Computed values

Ca3Ni8In [R3m] by optB88-vdW => N(E) within ~0.4 eV of EF 0.826 states/eV per atom
InGa2AsSb2 [Cm], (010) surface, 8.6 Å film by GAM (remark: doubtful: it includes the strain energy of another functional's geometry) => surface energy σ 0.3 J m⁻²
germanium nitride [I4_1/amd, #141], Ru_Ge center (6-fold site), substituted fraction x = 1/12 by r²SCAN-L => calculated largest gap near EF 0.634 eV, calculated gap between the highest occupied and lowest unoccupied levels 0.634 eV
ScHf2NiCu2Al3 [Amm2, #38], (010) face, t_film = 11.1 Å by PBEsol => N(E) within ~0.2 eV of EF 0.783 states/eV per atom
AgCd [Pm-3m, #221], (110) face, t_film = 11.7 Å by PBEsol (remark: doubtful: the cells may differ in a second way, such as a distortion that only some of them made, so their differences needn't come from the stated change) => work function φ 4.6 eV
VWAsP [Pmn2_1, #31], (010) face, t_film = 11.4 Å by r²SCAN+D3(BJ)-ATM => surface energy σ 2.4 J m⁻²
Mg2AgInSe4 [Cm, #8], (010) face, t_film = 4.3 Å by PBEsol => conduction band minimum below the vacuum level 3.9 eV
cubic perovskite barium zirconate, As_O center, substituted fraction x = 1/24 by PBEsol0 (remark: doubtful) => calculated largest gap near EF 1.864 eV [experimental value: undoped BaZrO3 (Pm-3m): band gap = 4.93 eV (powder, diffuse reflectance)]
ilmenite-type sodium manganese trichloride by r²SCANh => calculated band gap 4.8 eV
Fe4AlSi3 [P4/mmm, #123], In_Al center, substituted fraction x = 1/4 by r²SCAN => cell length a 3.909 Å, c 5.559 Å, mean distance between the dopant and its 8 nearest neighbours 2.478 Å, change in average atomic volume 2.328 %
YSc2ZrSb2 [I4mm, #107], (100) face, t_film = 8.3 Å by PBEsol => work function φ 3.5 eV
CaH2PbO2Br2 [Cm, #8], (010) face, t_film = 7.8 Å by HSEsol => conduction band minimum below the vacuum level 2.2 eV